First-principles data

Task: estimate the r2SCAN meta-GGA result for LiAc(SO4)2 (P-3m1).
Answer: average volume per atom 13 Å^3/atom

Task: estimate the rev-vdW-DF2 result for caesium hexachlorotantalate (F-43m).
Answer: density 3.34 g/cc and energy relative to competing phases 30 meV per atom

Task: estimate the r2SCAN+U result for Mg₂Mn₃O₈ (R-3m) (remark: the magnetic order is undecided).
Answer: max. atomic moment 2.68 μ_B, magnetization 0.74 T and E(lowest non-FM order) − E(FM) -0.3 meV per magnetic atom

Q: What does r2SCAN meta-GGA give for CaScNi₄ (F-43m)?
A: The net spin moment is 0.0 Bohr magnetons per atom.

Task: estimate the HSE06 hybrid DFT result for BeZrN2 (Cmcm).
Answer: computed band gap Eg 0.0 eV

Task: estimate the HSE06 hybrid DFT result for RbLi3TiO4 (I4/m).
Answer: computed minimum direct band gap 6.32 eV

Task: estimate the r2SCAN meta-GGA result for Zn₃Sn₇ (P-1).
Answer: formation enthalpy 0.0 eV/atom

Q: What does r2SCAN+rVV10 give for GeSbI₂ (R-3m)?
A: The formation enthalpy is -0.2 eV/atom.

Task: estimate the r2SCAN meta-GGA result for ScTaN2 (P63/mmc).
Answer: density 9.84 g/cc, energy relative to competing phases -77 meV per atom and DOS at the Fermi level 0.01 per eV per atom

Q: What does r2SCAN meta-GGA give for KCuF₄ (C2/m)?
A: The formation enthalpy is -2.2 eV/atom.

Task: estimate the r2SCAN meta-GGA result for ScCo₃B₂ (P6/mmm) (treated as non-magnetic).
Answer: DOS at the Fermi level 0.497 per eV per atom

Q: What does r2SCAN meta-GGA give for La₂MnCrO₆ (P-1)?
A: The net spin moment is 0.0 Bohr magnetons per atom.

Task: estimate the r2SCAN+rVV10 result for Ag2PdBr6 (R-3).
Answer: net spin moment 0.0 Bohr magnetons per atom

Q: What does PBE linear response, Monte Carlo give for LuFeCo (Imma) (transition: Curie)?
A: The Curie point from linear-response theory is 880 K.

Task: estimate the r2SCAN meta-GGA result for LaMgGa (P-62m).
Answer: net spin moment 0.0 Bohr magnetons per atom

Task: estimate the r2SCAN+rVV10 result for VWNF₅ (P4cc).
Answer: density 4.86 g/cc, energy relative to competing phases 179 meV per atom, atomisation energy per atom 5.27 eV/atom and DOS at the Fermi level 0.79 per eV per atom

Task: estimate the HSE06 hybrid DFT result for CaLa₂PtO₆ (P2₁/c).
Answer: computed band gap Eg 4.1 eV

Q: What does r2SCAN meta-GGA give for defect chalcopyrite manganese gallium sulfide?
A: The density is 3.50 g/cc, the energy relative to competing phases is -27 meV per atom and the atomisation energy per atom is 3.88 eV/atom.
Experimentally, MnGa2S4 (α, C2/c) has a density of 3.6 g/cm³ (X-ray density).

Q: What does r2SCAN meta-GGA give for Rb₂Sr₄PbBi₂ (I4/mmm)?
A: The density is 4.49 g/cc, the energy relative to competing phases is -12 meV per atom and the atomisation energy per atom is 2.59 eV/atom.

Task: estimate the r2SCAN meta-GGA result for K₆Na₅Al₃H₁₈ (Cmmm).
Answer: net spin moment 0.0 Bohr magnetons per atom

Task: estimate the r2SCAN meta-GGA result for KP₂ (R-3m).
Answer: average volume per atom 28 Å^3/atom

Task: estimate the r2SCAN meta-GGA result for Gd₂Zn₁₇ (R-3m).
Answer: density 8.01 g/cc, atomisation energy per atom 2.02 eV/atom and DOS at the Fermi level 0.21 per eV per atom

Task: estimate the r2SCAN+rVV10 result for CaRu₂SiAs (P4/nmm).
Answer: average volume per atom 17 Å^3/atom

Q: What does r2SCAN meta-GGA give for U₂PS (R-3m)?
A: The density is 9.95 g/cc, the energy relative to competing phases is -7 meV per atom, the atomisation energy per atom is 5.90 eV/atom and the DOS at the Fermi level is 0.64 per eV per atom.

Task: estimate the r2SCAN meta-GGA result for K₂FeGeTe₄ (I-42m).
Answer: formation enthalpy -0.6 eV/atom

Q: What does r2SCAN+U give for Cs₃Co₂O₅ (Pm)?
A: The computed band gap Eg is 1.5 eV.

Task: estimate the HSE06 hybrid DFT result for CsAg3Se2 (P-3m1).
Answer: computed band gap Eg 2.9 eV

Q: What does r2SCAN+rVV10 give for CsCr₂S₂F (P4/mmm)?
A: The average volume per atom is 21 Å^3/atom.

Task: estimate the r2SCAN meta-GGA result for ordered MnSe₀.₂₅S₀.₇₅ (P-6m2).
Answer: max. atomic moment 4.27 μ_B, magnetization 0.00 T and E(lowest non-FM order) − E(FM) -209 meV per magnetic atom

Task: estimate the GGA-PBE result for FeZrCl6 (P-31c).
Answer: average volume per atom 30 Å^3/atom
When FeZrCl6 (P-31c) is measured, the volume is 25.20 Å³/atom (diffraction).

Q: What does r2SCAN+rVV10 give for Cs₂NaPrI₆ (Fm-3m)?
A: The density is 4.24 g/cc and the energy relative to competing phases is 32 meV per atom.

Q: What does r2SCANh give for KYMgCl₆ (P312)?
A: The average volume per atom is 27 Å^3/atom.